Simulation summary

PBEsol predicts that an isolated sheet of WSSe has an average in-plane Young's modulus of the sheet of 137.0 N/m.

PBEsol predicts that Sc2HfSiO7 [Cm] (on the lattice of Sc2GeSiO7) has a mean nearest-neighbor separation of 1.794 angstrom and an average Hf-site bond length (4 nearest neighbors) of 1.923 angstrom.

WC predicts that rhombohedral CrNbCSi [R3m, rhombohedral] (biaxial ε<sub>∥</sub> = +2%, (0001) plane) has an average DOS within approximately ±0.2 eV of the Fermi level of 0.945 states/eV per atom, a mean Fermi velocity ⟨v<sub>F</sub>⟩ of 2.476 10⁵ m/s, a spin polarization near the Fermi level of -4.84 % and a largest atomic spin magnetic moment of 0.325 μB.

B3PW91 predicts that Cu2S [Pn-3m] (+1.5% biaxial strain in the (001) plane) has a theoretical E<sub>g</sub> (direct) of 2.549 eV. Experiment gives Cu2S (γ) a smallest direct gap of 1.7 eV (film, 300 K, transmission and reflection).

PBE gives orthorhombic FePtPd [Imm2, orthorhombic] a volume of 14.6 Å³/atom.

r2SCAN+D3(BJ) predicts that an isolated sheet of SnSSe (in-plane ε<sub>xx</sub> = ε<sub>yy</sub> = +1.5%) has a conduction-band effective mass of 0.35 m0.

PBE gives trigonal Y<sub>3</sub>Sc<sub>2</sub>AlN<sub>6</sub> [P3m1, trigonal] (+1.2% uniaxial deformation along [11-20]) an average strain perpendicular to the loading direction of -0.288 %.

LDA predicts that cubic Si<sub>3</sub>Ge<sub>5</sub> [P-43m, cubic] (biaxial ε<sub>∥</sub> = +0.5%, (001) plane) has a strain-induced change in total energy of 0.519 meV atom⁻¹ and an average in-plane stress (tensile positive) of 0.783 GPa.

PBEsol predicts that B2 NiZn (remark: doubtful) has an elastic stiffness constant C<sub>11</sub> of 164.8 GPa.

HSE06@PBE predicts that tetragonal GaAlSb<sub>2</sub> [P-4m2, tetragonal] (biaxial ε<sub>∥</sub> = -3%, (001) plane) has a theoretical band gap of 0.84 eV.

mBJ predicts that orthorhombic TiSi<sub>2</sub>O<sub>6</sub> [C222, orthorhombic] (at 6 gigapascals) has a theoretical E<sub>g</sub> (direct) of 5.213 eV.

r2SCAN predicts that monoclinic Li<sub>2</sub>Ni<sub>3</sub>VO<sub>8</sub> [P2/c, monoclinic] has a magnetic moment per atom of 0.21 μB/atom.

PBEsol gives Pd2SiO4 [Fd-3m] an average DOS within approximately ±0.4 eV of the Fermi level of 1.032 states/eV per atom.

LDA gives BN [Fmm2] (+2.4% biaxial strain in the (010) plane) a volume of 9.0 Å³/atom. Experimentally, unstrained BN (F-43m) has a volume of 5.91 Å³/atom (diffraction).

r2SCAN gives MoSb2 [Pnnm] (on the lattice of CrSb2) a theoretical band gap of 0.00 eV.

rev-vdW-DF2 predicts that orthorhombic Cr<sub>2</sub>OSBr<sub>2</sub> [Pmm2, orthorhombic] has a largest atomic spin magnetic moment of 2.959 μB.